First-principles data

1. triclinic CuNb2S5O [No. 1]: PBEsol+SOC (remark: doubtful: it includes the strain energy of another functional's geometry) energy relative to the composition-weighted average of CuNb2O6 and CuNb2S6 in their P-1 forms 29.26 meV/atom
2. cubic V3Si, uniaxial [110] strain of -3%: PBEsol average volume per atom 12.5 Å^3/atom; vs lab value: unstrained V3Si (Pm-3n): volume = 13.30 Å³/atom (diffraction)
3. Ge3N4 [I-43d]: DD-r2SCANH theoretical band gap 3.94 eV
4. monoclinic VMoNbS6 [No. 8], biaxially strained by +2% in the (001) plane: r2SCAN+D3(BJ) near-Fermi-level density of states (DOS, window half-width ≈ 0.2 eV) 0.421 states/eV per atom, E_strained − E_unstrained 11.47 meV/atom, average in-plane stress (σxx + σyy)/2 (tensile > 0) 4.808 GPa
5. trigonal InGa2As2Sb [No. 156]: PBEsol0 (remark: doubtful) theoretical band gap 0.23 eV
6. rhombohedral KInO2 [No. 166]: MACE-MPA-0 (machine-learned potential) enthalpy of formation -1.71 eV/atom
7. orthorhombic Na4AuBr3 [No. 65]: GAM transverse sound velocity vt of the polycrystalline aggregate 1.585 km/s, Debye temperature derived from elastic moduli 170.9 K
8. orthorhombic MgCd4S2Se3 [No. 44]: r2SCAN (remark: without LO-TO splitting) maximum zone-center phonon frequency (no LO-TO splitting) 329 cm^-1
9. orthorhombic Sc2TiPt3 [No. 71]: PBEsol average volume per atom 17.2 Å^3/atom
10. rhombohedral SrMgS2O8 [No. 148], biaxially strained by -1.5% in the (0001) plane: r2SCAN average volume per atom 11.6 Å^3/atom
11. tetragonal VGeBi [No. 107]: PBEsol average volume per atom 18.8 Å^3/atom
12. tetragonal AgIn3As2S2 [No. 115]: rSCAN enthalpy of formation -0.47 eV/atom
13. orthorhombic Sc2AlN3 [No. 47]: LDA enthalpy of formation -1.96 eV/atom
14. hexagonal ZnGa3 [No. 187], at the lattice parameters of ZnAl3: BEEF-vdW near-Fermi-level density of states (DOS, window half-width ≈ 0.2 eV) 0.355 states/eV per atom, avg. Fermi velocity vF 11.91 10⁵ m/s, Drude plasma energy ħω_p averaged over directions 11.80 eV, ωp (basal plane) 12.34 eV, c-axis unscreened plasma energy 10.65 eV, bulk resistivity × MFP, directional mean 5.732 10⁻¹⁶ Ω m²
15. orthorhombic B6NP5 [No. 25]: PET-OMat-S (machine-learned potential) (remark: without LO-TO splitting) maximum zone-center phonon frequency (no LO-TO splitting) 898 cm^-1
16. Mg2YIn5O2 [I4/mmm]: HSE06 near-Fermi-level density of states (DOS, window half-width ≈ 0.4 eV) 0.347 states/eV per atom, highest zone-center phonon frequency of the computed cell 473.3 cm^-1
17. spinel Mg2SiO4, biaxially strained by +1% in the (110) plane: r2SCAN+D4 E_strained − E_unstrained 2.398 meV/atom, average in-plane stress (σxx + σyy)/2 (tensile > 0) 4.080 GPa
18. cubic K2NaSb [No. 216]: PBEsol stiffness matrix element C44 11.40 GPa, polycrystalline Poisson's ratio ν (Hill average) 0.281, aggregate compressional wave velocity VP 3.105 km/s, transverse sound velocity vt of the polycrystalline aggregate 1.713 km/s, Debye temperature derived from elastic moduli 178.2 K
19. NiAl [P6/mmm]: r2SCAN near-Fermi-level density of states (DOS, window half-width ≈ 0.2 eV) 0.351 states/eV per atom
20. trigonal Ti3VAl2C2 [No. 156]: r2SCAN+D3(BJ)-ATM+SOC near-Fermi-level density of states (DOS, window half-width ≈ 0.2 eV) 0.404 states/eV per atom
21. hexagonal InAlO3 [No. 194]: PBEsol (remark: without LO-TO splitting) maximum zone-center phonon frequency (no LO-TO splitting) 760 cm^-1
22. Li5PTe [P4/mmm]: PBEsol+D3(BJ) (remark: doubtful: it includes the strain energy of another functional's geometry) enthalpy of formation -0.80 eV/atom
23. tetragonal Li2NaAuO [No. 123]: SOGGA11 stiffness matrix element C13 14.59 GPa, stiffness matrix element C33 88.55 GPa, stiffness matrix element C44 18.87 GPa, polycrystalline Poisson's ratio ν (Hill average) 0.266, aggregate compressional wave velocity VP 3.940 km/s, transverse sound velocity vt of the polycrystalline aggregate 2.225 km/s
24. monoclinic Zn2Mn2S3Te [No. 6]: HSEsol theoretical band gap 0.89 eV